Simulation summary

Experiment gives TmPO4 (I41/amd) a volume of 11.62 Å³/atom (diffraction). With vdW-DF-cx, we obtain for TmPO4 [I41/amd] a volume per atom of 11.5 Å3/atom.

Experimentally, PdH (Fm-3m) has a volume of 8.52 Å³/atom (diffraction). Calculations on PdH [Fm-3m] with r2SCAN+rVV10 yield a volume per atom of 8.5 Å3/atom.

With vdW-DF-cx, we obtain for rhombohedral perovskite CsGeCl₃ a volume per atom of 30.8 Å3/atom.

In experiments on Cs2SnP2Se6 (P21/c), the volume is 32.97 Å³/atom (293 K, diffraction). Calculations on Cs₂SnP₂Se₆ [P2₁/c] with DFT-LDA yield a volume per atom of 30.3 Å3/atom.

When AgAlSe2 (I-42d) is measured, the volume is 23.83 Å³/atom (diffraction). With revTPSS, we obtain for chalcopyrite AgAlSe2 [I-42d] a volume per atom of 24.6 Å3/atom.

Experimentally, Sm (R-3m) has a volume of 33.12 Å³/atom (diffraction). With revPBE, we obtain for α-Sm [R-3m] a volume per atom of 35.1 Å3/atom.

Experimentally, Yb2Ti2O7 (Fd-3m) has a volume of 11.48 Å³/atom (293 K, diffraction). With revPBE, we obtain for pyrochlore Yb₂Ti₂O₇ a volume per atom of 12.0 Å3/atom.

With r2SCAN meta-GGA, we obtain for spinel Ag₂WO₄ a volume per atom of 14.6 Å3/atom.

In the lab, Co2MnSi (Fm-3m) shows a volume of 11.09 Å³/atom (diffraction). Calculations on Heusler Co₂MnSi [Fm3̄m] with vdW-DF2 yield a volume per atom of 11.8 Å3/atom.

Experiment gives RbBr (Fm-3m) a volume of 40.65 Å³/atom (diffraction). With DFT (PBE), we obtain for rock salt RbBr a volume per atom of 43.2 Å3/atom.

Calculations on corundum-type Rh₂O₃ with revPBE+D3 yield a volume per atom of 10.7 Å3/atom.

Calculations on MnPSe₃ [R3̄] with r2SCAN meta-GGA yield a volume per atom of 24.7 Å3/atom.

In the lab, NaSc(SeO3)2 (Pnma) shows a volume of 14.24 Å³/atom (298 K, diffraction). With vdW-DF2, we obtain for NaSc(SeO3)2 [Pnma] a volume per atom of 15.3 Å3/atom.

As measured, Be (P63/mmc) has a volume of 8.11 Å³/atom (diffraction). Calculations on Be [P6₃/mmc] with revPBE yield a volume per atom of 8.1 Å3/atom.

In experiments on KCuF3 (I4/mcm), the volume is 13.48 Å³/atom (diffraction). With revPBE, we obtain for perovskite KCuF₃ [I4/mcm] a volume per atom of 15.5 Å3/atom.

Calculations on Ni2TaAl [Fm-3m] with MS2 yield a volume per atom of 12.9 Å3/atom.

Experimentally, Mg2Cu (Fddd) has a volume of 18.22 Å³/atom (diffraction). With PET-OMATPES (a learned potential that was trained on r2SCAN), at its own relaxed structure and not DFT's, we obtain for Mg2Cu [Fddd] a volume per atom of 17.7 Å3/atom.

As measured, HfRh (Pm-3m) has a volume of 16.80 Å³/atom (diffraction). Calculations on B2 HfRh with DFT (PBEsol) yield a volume per atom of 16.9 Å3/atom.

When LaBr3 (P63/m) is measured, the volume is 30.98 Å³/atom (diffraction). Calculations on hexagonal LaBr₃ with DFT-LDA yield a volume per atom of 29.1 Å3/atom.

As measured, LaH2 (Fm-3m) has a volume of 15.09 Å³/atom (diffraction). With revTPSS, we obtain for fluorite-type LaH2 [Fm-3m] a volume per atom of 15.0 Å3/atom.

In experiments on La2O3 (Ia-3), the volume is 18.62 Å³/atom (diffraction). Calculations on hexagonal La₂O₃ with PBE+D3 yield a volume per atom of 16.3 Å3/atom.

With r2SCAN+rVV10, we obtain for BaLa₂In₂S₇ [Pbam] a volume per atom of 24.4 Å3/atom.

Calculations on cubic Cs₂SnBr₆ with PBE+D3 yield a volume per atom of 36.0 Å3/atom.

As measured, SnO2 (P42/mnm) has a volume of 11.92 Å³/atom (diffraction). Calculations on tetragonal rutile SnO₂ with r2SCAN, at 300 K with vibrations yield a volume per atom of 12.2 Å3/atom.